Computed values

crystal	space group	experiment	functional	B$_0$ [GPa]
Zr$_{10}$N$_8$H	P$\bar{1}$	-	DFT (r2SCAN)	225
W$_4$Mo	R$\bar{3}$m	-	DFT (r2SCAN)	312
Ba$_6$Zn$_2$Ga	Fmmm	-	r2SCAN+rVV10	16
MnGaGe	Immm	-	DFT (r2SCAN)	70
Co$_3$Pd	P6$_3$/mmc	-	DFT (r2SCAN)	204
TaNbO$_4$	I4$_1$	-	DFT (r2SCAN)	242
ZnMnO$_3$	R$\bar{3}$	-	r2SCAN+U	192
Y$_{11}$RhF$_{36}$	P1	-	DFT (r2SCAN)	112
GdCoGe$_2$	Cmcm	-	DFT (r2SCAN)	110
Pd$_5$GeSb	P4/mmm	-	r2SCAN+rVV10	169
Sc$_3$Co$_2$Ge$_3$	Cmcm	-	DFT (r2SCAN)	115
YCu$_2$Ga$_3$	P6/mmm	-	r2SCAN+rVV10	109
La$_2$Cu$_5$Ga$_3$	Pm	-	DFT (r2SCAN)	91
SrGaTaO5	C2/c	-	DFT (r2SCAN)	119
ScZr3C3O	Amm2	-	DFT (r2SCAN)	214
MgIrGa	I212121	-	DFT (r2SCAN)	139
Zr$_2$CuAl$_5$	Pbam	-	DFT (r2SCAN)	116
InSn$_2$Br$_5$	I4/mcm	-	r2SCAN+rVV10	18
ZrRhP	Pnma	-	DFT (r2SCAN)	210
NbMoNi$_6$	Pmm2	-	DFT (r2SCAN)	243
La4B2N5	C2/m	-	DFT (r2SCAN)	138
Y3Ga4	Immm	-	DFT (r2SCAN)	76
Ga$_2$Se$_3$ (gallium(III) selenide)	P2$_1$/m	Ga2Se3 (Cc): bulk modulus 51 GPa (powder, high-pressure X-ray diffraction)	r2SCAN+D4	20
NiAs-type PtSn	P6$_3$/mmc	-	r2SCAN+rVV10	153